DFT results

Within r2SCAN+D3(BJ), IAtCl2 (space group P-1) (at 1 GPa) is found to have a mean atomic volume of 32.9 Å3/atom.
Ga4Al4As6BiSb (space group Pm) was studied in GFN1-xTB (tight binding), where its mean atomic volume equals 25.0 Å3/atom.
Within PET-OMAD-S (machine-learned potential), Hf$_2$MoAs$_6$ (hafnium molybdenum arsenide) (space group C222, orthorhombic) is found to have a mean atomic volume of 16.9 Å3/atom.
Within PBEsol, CdAl4As2P2S (space group Pm) is found to have a mean atomic volume of 22.1 Å3/atom.
RhN2 (space group Pnnm) was studied in CHGNet 0.3.0 (machine-learned potential), where its mean atomic volume equals 9.5 Å3/atom.
Hf$_2$Ir$_2$Co$_2$SnAl (space group P$\bar{4}$m2, tetragonal) was studied in PBEsol, where its mean atomic volume equals 15.3 Å3/atom.
ZrMn2Zn3 (space group P4/mmm) (-3% biaxial strain in the (001) plane) was studied in r2SCAN, where its mean atomic volume equals 15.4 Å3/atom.
ordered NaZnSb$_{0.5}$As$_{0.5}$ (space group P$\bar{4}$m2, tetragonal) was studied in r2SCAN, where its mean atomic volume equals 22.6 Å3/atom.
Within PET-OMat-S (machine-learned potential), ZnGaSbS (space group R3m) is found to have a mean atomic volume of 25.4 Å3/atom.
Mn$_4$HgO$_5$ (manganese mercury oxide) (space group I4/m, tetragonal) (↑↓↑↓ spin stacking of (001) planes) was studied in r2SCAN, where its mean atomic volume equals 11.8 Å3/atom.
Within PBEsol, Ga$_2$In$_5$As$_2$Sb$_5$ (space group R3m, rhombohedral) is found to have a mean atomic volume of 31.1 Å3/atom.
KV2S2O (space group P4/mmm) (-0.8% biaxial strain in the (001) plane) was studied in r2SCAN, where its mean atomic volume equals 17.9 Å3/atom.
When C10H6Te2 (P-1) is measured, the volume is 13.11 Å³/atom (298 K, diffraction). Within r2SCAN+D3(BJ), C$_{10}$H$_6$Te$_2$ (space group P$\bar{1}$, triclinic) (remark: doubtful: the cell isn't fully relaxed) is found to have a mean atomic volume of 12.6 Å3/atom.
Within PBEsol, intermetallic Ti$_6$Fe$_2$Co$_3$Ir (space group I4mm, tetragonal) ((110) in-plane biaxial strain of -4.5%) is found to have a mean atomic volume of 12.6 Å3/atom.
intermetallic Mg$_2$Zr$_2$Mn (space group I4/mmm, tetragonal) was studied in PBEsol, where its mean atomic volume equals 19.9 Å3/atom.
Experiment gives C6H14N4O4S2 (P-1) a volume of 10.85 Å³/atom (300 K, diffraction). Within rVV10, C$_6$H$_{14}$N$_4$O$_4$S$_2$ (space group P$\bar{1}$, triclinic) is found to have a mean atomic volume of 10.0 Å3/atom.
Within PET-OMat-S (machine-learned potential), K$_2$AgAuS$_2$ (potassium silver gold sulfide) (space group P$\bar{6}$m2, hexagonal) (P$\bar{6}$m2 configuration, 50% heteroatomic pairs) is found to have a mean atomic volume of 25.9 Å3/atom.
Within r2SCAN, ordered EuS$_{0.5}$Te$_{0.5}$ (space group P4/mmm, tetragonal) (uniaxially strained by +3% along [100]) is found to have a mean atomic volume of 30.9 Å3/atom.
Cs$_2$CuAuCl$_2$Br$_4$ (space group I4/mmm, tetragonal) was studied in MACE-MPA-0 (machine-learned potential), where its mean atomic volume equals 34.7 Å3/atom.
Within PBEsol, Pd$_5$Ag$_2$Se (palladium silver selenide) (space group I4mm, tetragonal) is found to have a mean atomic volume of 15.7 Å3/atom.
CaPdPO$_6$ (space group P312, trigonal) was studied in r2SCAN, where its mean atomic volume equals 11.4 Å3/atom.
In$_4$Ga$_2$Te$_3$Se$_3$ (space group P3m1, trigonal) was studied in PET-MAD-S 1.6+D3(BJ) (machine-learned potential), where its mean atomic volume equals 30.6 Å3/atom.
intermetallic CoAuCuBi$_3$ (space group P$\bar{3}$m1, trigonal) ((11$\bar{2}$0) in-plane biaxial strain of -0.8%) was studied in r2SCAN, where its mean atomic volume equals 21.7 Å3/atom.
Within PET-OMat-S (machine-learned potential), intermetallic Ta$_8$Re (space group I4/mmm, tetragonal) is found to have a mean atomic volume of 17.8 Å3/atom.
In experiments on unstrained UReB3 (P63/mmc), the volume is 11.40 Å³/atom (diffraction). UReB$_3$ (uranium rhenium boride) (space group P6$_3$/mmc, hexagonal) ((0001) in-plane biaxial strain of +2.4%) was studied in mBEEF, where its mean atomic volume equals 11.4 Å3/atom.
intermetallic OsIn$_3$ (space group P4$_2$/mnm, tetragonal) was studied in HSEsol, where its mean atomic volume equals 22.0 Å3/atom.
ZrTaNi$_2$Si$_4$ (zirconium tantalum nickel silicide) (space group P4mm, tetragonal) was studied in PBEsol, where its mean atomic volume equals 14.1 Å3/atom.
bismuth oxytelluride (space group I4/mmm, tetragonal) was studied in PET-OMat-S (machine-learned potential), where its mean atomic volume equals 20.8 Å3/atom.
IrRb2Cl2Br4 (space group I4/mmm) was studied in PBEsol, where its mean atomic volume equals 29.1 Å3/atom.
Within rigid-ion Morse (force field), BaAl2ZrO6 (space group P21/c) (+2.4% biaxial strain in the (001) plane) is found to have a mean atomic volume of 13.6 Å3/atom.
Within PET-OMat-S (machine-learned potential), Ti3Co3Ge2Si (space group P-62m) (-3% uniaxial strain along [11-20]) is found to have a mean atomic volume of 13.3 Å3/atom.
Within rVV10, Ga2Te2ClBr (space group P1) (Cm order) is found to have a mean atomic volume of 32.1 Å3/atom.